First-principles data

compound  symmetry  case  method  remark  result  lab value
TiWN₂  P-6m2  lattice fixed to that of HfWN₂  PBEsol  -  mean nearest-neighbour distance 2.186 Å; mean bond length between the Ti site and its 6 nearest neighbours 2.266 Å  -
cinnabar (mercury(II) sulfide)  -  -0.75% (10-10) biaxial strain  HSE06@PBE  -  theoretical energy gap 1.90 eV  unstrained HgS (P3121): band gap 2.0 eV (red form)
Si₂P₂O  Cmc2₁  -  PBEsol  -  mh* (harmonic average over directions) 0.689 m₀  -
ZnGeN₂ (zinc germanium dinitride)  R3m  -  HSE06  -  theoretical min. direct gap 0.437 eV  ZnGeN2 (Pna21): band gap 3.2 eV
zinc-blende CdS  F-43m  -0.75% biaxial strain in the (111) plane  PBEsol0  -  theoretical energy gap 2.68 eV  unstrained CdS (cubic, F-43m): band gap 2.5 eV (298 K)
TaIr₃O₈  Cmmm  [001] axis strained uniaxially by -2.25%  SevenNet-l3i5 (machine-learned potential)  -  E_strain 4.757 meV/atom; applied uniaxial stress (σ > 0 for tension) -5.712 GPa  -
Ho₂Ni₃B₆  Cmmm  -  PBE  -  V/N 10.4 Å^3/atom  -
Cu3Se2Te  P3m1  +2% biaxial strain in the (0001) plane, other dimensions held  RPBE  -  mean density of states in a window of roughly ±0.4 eV centred on EF 0.364 states/eV per atom  -
TaS₂ (tantalum disulphide)  -  free-standing 2D crystal, in-plane strain: +1%, biaxial  PBE  -  lowest q = 0 optical phonon frequency ν_opt (minus sign if imaginary) 208.1 1/cm  -
ordered Cs₀.₆Rb₀.₄Cl  P4/mmm  -  LDA  -  V/N 29.8 Å^3/atom  -
AsNbO₄  Cmmm  -  PBE  -  mh* (harmonic average over directions) 1.510 m₀  -
Bi₂Sb₄Te₉  P-3m1  -  HSE06  -  theoretical min. direct gap 0.474 eV  -
fcc metallic silver  -  -  PBE  -  compression modulus 90 GPa  bulk modulus 101 GPa
Ti3ZrN4  C2/m  -  r2SCAN  -  ρ 5.911 g/cm3; mean nearest-neighbour distance 2.112 Å; cell length a 10.16 Å; b-axis length 3.064 Å; unit-cell edge length c 5.332 Å; cell angle beta (conventional cell) 99.95 deg  -
Ge3Si3N8  P-6  -  PBEsol  -  cell length a 7.833 Å; unit-cell edge length c 2.994 Å; ρ 4.323 g/cm3; mean nearest-neighbour distance 1.766 Å  -
GePbCSn  P3m1  -  LDA  -  mean density of states in a window of roughly ±0.2 eV centred on EF 0.248 states/eV per atom  -
Ni₃Al₂  P4/mmm  +2.25% (001) biaxial strain  PBEsol  -  theoretical energy gap 0.00 eV  -
HfZr2TiO8  Pm  -1% uniaxial strain along [001]  PBEsol  -  electron band mass 1.12 m₀  -
HfWTi₂O₈  Imm2  [010] axis strained uniaxially by -1.6%  PBEsol  -  V/N 11.0 Å^3/atom  -
MgCdZn₄O₆  P2/m  -1.6% (001) biaxial strain  r2SCAN  doubtful  mh* (harmonic average over directions) 0.728 m₀  -
Ba₄Ta₂O₉  P6₃/m  +2.4% (0001) biaxial strain  r2SCAN  -  theoretical energy gap 4.58 eV  -
15R-zinc monosulfide  R3m  [11-20] axis strained uniaxially by -1.2%  PET-OMat-S (machine-learned potential)  -  E_strain 0.818 meV/atom; applied uniaxial stress (σ > 0 for tension) -1.109 GPa  -
rhombohedral barium metatitanate  R3m  +1% (0001) biaxial strain  GW (G0W0@LDA)  -  theoretical min. direct gap 4.486 eV  unstrained BaTiO3 (P4mm): smallest direct gap 3.05 eV (298 K, optical absorption)
HfMn  P-6m2  -  PBE  not the ground state  magnetic moment per atom 1.45 Bohr magnetons per atom  -